Computed values

Formula; Space group; System; observed; Theory; Remark; Result
C2I4O2Pt2; C2/c, #15; under 6 GPa; -; r²SCAN+rVV10; -; average electron effective mass 0.73 mₑ
CdMnS2; P-4m2, #115; constrained to the MnCoS2 lattice; -; vdW-DF-cx; -; "average DOS within approximately ±0.2 eV of the Fermi level 0.763 states/eV per atom; ⟨v_F⟩ 2.476 10⁵ m/s; spin polarization P close to the Fermi level -19.60 %; largest on-site spin moment 3.636 μ_B"
O11Sb4Ta2; P-1, #2; -; -; SevenNet-0 (machine-learned potential); -; lowest zone-center optical phonon frequency (negative if imaginary) 37.71 cm^-1
Cu5Ir; R32, #155; biaxial ε_∥ = -1.5%, (10-10) plane; -; PET-MAD-S 1.6 (machine-learned potential); -; V/N 11.9 Å³ per atom
YAgSSe; P21; at 2 GPa; -; mTASK; -; average electron effective mass 0.41 mₑ
Mn2RuIn; F-43m; -; -; MACE-MPA-0 (machine-learned potential); -; bulk modulus B_0 119 GPa
BaGeHgSr; F-43m, #216; -; -; BEEF-vdW; -; "aggregate compressional wave velocity V_P 2.967 km/s; transverse elastic wave velocity in the polycrystal 1.771 km/s; elastic-constant Debye temperature T_D 181.2 K"
Sc4Se5Te; C2, #5; -; -; HSE06; -; V/N 25.2 Å³ per atom
monoclinic Ba2BiO6Ta; -; uniaxial [001] strain of +1.5%, laterally clamped; Ba2BiO6Ta (R-3): band gap 3.2 eV (film, 40 nm, optical absorption); CAM-B3LYP; -; "computed E_g (direct) 6.430 eV; median energy of optical excitations 11.37 eV"
Co6Ge4Ir; P3m1, #156; -; -; PBEsol+DMFT; -; computed band gap E_g 0.00 eV
PbSSeZn; P2/m, #10; -; -; PET-OMAD-S (machine-learned potential); without LO-TO splitting; ω_max(Γ) 260 cm^-1
LaNiRuSn2; P4/nmm; -; -; LAK; -; average DOS within approximately ±0.2 eV of the Fermi level 0.524 states/eV per atom
HgZnSeTe; R3m; -; -; LDA; -; lowest zone-center optical phonon frequency (negative if imaginary) 28.83 cm^-1
LaRuPb; P4/nmm; -; -; AM05; -; V/N 25.2 Å³ per atom
Ag2CoCu2; I4/mmm, #139; -; -; EAM (force field); -; bulk modulus B_0 119 GPa
Ag3Co2Hf3; P-62m, #189; -; -; r2SCAN; -; average DOS within approximately ±0.2 eV of the Fermi level 0.578 states/eV per atom
CrZn3Se4; P-43m; spins alternating (111) planes; -; HSE06; -; largest on-site spin moment 3.725 μ_B
HfPt2Se8V; P2/m, #10; ferromagnetic order; -; r²SCAN+D3(BJ); -; magnetization M 0.10 Bohr magnetons per atom
MoPt2Se3Te3; Cm, #8; -; -; rev-vdW-DF2; -; "average DOS within approximately ±0.2 eV of the Fermi level 0.556 states/eV per atom; spin polarization P close to the Fermi level -2.58 %; largest on-site spin moment 0.766 μ_B"
LaZn2; Imma, #74; +1.5% (010) biaxial strain, out-of-plane dimension fixed; -; PET-MAD-S 1.6 (machine-learned potential); -; "strain energy E_s 3.512 meV/atom; average of the two in-plane principal stresses (tension taken as positive) 1.637 GPa"
Al4Co5Ge; P4/mmm, #123; -; -; MACE-MPA-0 (machine-learned potential); -; "stiffness matrix element C44 124.1 GPa; Hill-averaged Poisson ratio 0.276; aggregate compressional wave velocity V_P 6.940 km/s; transverse elastic wave velocity in the polycrystal 3.859 km/s; elastic-constant Debye temperature T_D 564.9 K"
FeNi6Sb; P4/mmm, #123; -; -; PET-OMat-S (machine-learned potential); -; "arithmetic mean of the Voigt and Reuss shear moduli 74.21 GPa; E_VRH 195.3 GPa; stiffness matrix element C11 257.9 GPa; stiffness matrix element C12 132.8 GPa; stiffness matrix element C13 144.4 GPa; stiffness matrix element C33 231.9 GPa"
FeIrNi6; P-3m1, #164; -; -; PBEsol; -; ΔH_f -0.01 eV atom⁻¹
O6Pb3Se; R-3, #148; -; -; PBEsol; doubtful: two programs disagree under PBEsol; V/N 14.5 Å³ per atom
Fe2MgPd9; I4/mmm, #139; I4/mmm ordering, 67% unlike pairs; -; EAM (force field); -; bulk modulus B_0 178 GPa
Co5Si3; Cmmm, #65; -; -; SevenNet-l3i5 (machine-learned potential); without LO-TO splitting; ω_max(Γ) 465 cm^-1
O7TaY3; Cmcm, #63; sheared by +4.5% between the [001] and [100] axes; -; HSE12s; -; computed E_g (direct) 5.432 eV
Ag2CuInS4; I-42m, #121; biaxial ε_∥ = +1.6%, (001) plane; -; r2SCAN; -; strain along the (001) plane normal -2.311 %
AsPdRh; P4/nmm, #129; -; -; LDA; -; ΔH_f -0.42 eV atom⁻¹
AlLu2O6Y; R-3, #148; -; -; SevenNet-0 (machine-learned potential); -; bulk modulus B_0 132 GPa
MoNb4Zr4; I4/mmm, #139; -; -; MS-B86bl; -; average DOS within approximately ±0.2 eV of the Fermi level 1.470 states/eV per atom
Fe2MgMnN; P4/mmm, #123; biaxial ε_∥ = +1%, (001) plane; -; r2SCAN; doubtful: it relaxed to a cell whose proportions differ from the given one's by over 8%; magnetization M 1.64 Bohr magnetons per atom